trigonal Cd2SrAs2 [No. 164]
functional: DFT-PBEsol
cell parameter a: 4.441 Å
lattice constant c: 7.337 Å
ρ: 6.125 g/cm^3
mean nearest-neighbour distance: 2.797 Å
min. As–1NN distance: 2.710 Å
maximum first-shell bond length around arsenic: 3.146 Å
experimental value: a = 4.46, c = 7.42 Å

orthorhombic VSe [No. 63], at 2 GPa
functional: DFT (LDA)
magnetic moment per atom: 0.00 μB/atom